Computed values

With DFT (PBE), we obtain for Sr2PbO4 (space group Pbam) a V/N of 16.2 A^3/atom. Experiment gives it a volume of 15.47 Å³/atom (diffraction).